Simulation summary

Crystal; Space group; Method; V/N [Å³/atom]; observed
Cu3AsTe4; I-42m, #121; DFT-PBEsol; 25.8; -
Co3Y; Cmcm, #63; DFT (r2SCAN); 14.7; Co3Y (R-3m): volume 14.79 Å³/atom (diffraction)
AlAu5; C2/m, #12; DFT (r2SCAN); 17.1; -
SnXe7I8F56; C2/m, #12; r²SCAN+rVV10; 16.1; -
Rh2KB2; I4/mmm, #139; DFT (r2SCAN); 17.9; -
Rh7LaBa8F40; P-1, #2; DFT (r2SCAN); 15.8; -
Tl2Zr5C3; R-3m, #166; DFT (r2SCAN); 17.4; -
Sc4V23FeGe24; C2; DFT (r2SCAN); 15.0; -
BeZn3Te4; P-43m, #215; r²SCAN+rVV10; 26.7; -
ThBiTe; P4/nmm, #129; r²SCAN+rVV10; 31.1; -
Bi4Zn3Sb2; P-1, #2; DFT-PBEsol; 26.1; -
MgRu2O6; P-31m; DFT (r2SCAN); 10.9; -
Bi3Hg3Pu2; P-4m2, #115; DFT (r2SCAN); 27.4; -
LaKTe2; R-3m, #166; DFT (r2SCAN); 39.3; volume 38.36 Å³/atom (diffraction)
Au2GaAlSe4; I-4; r²SCAN+rVV10; 24.0; -
Ga2GeTe; P-4m2, #115; r²SCAN+rVV10; 26.1; -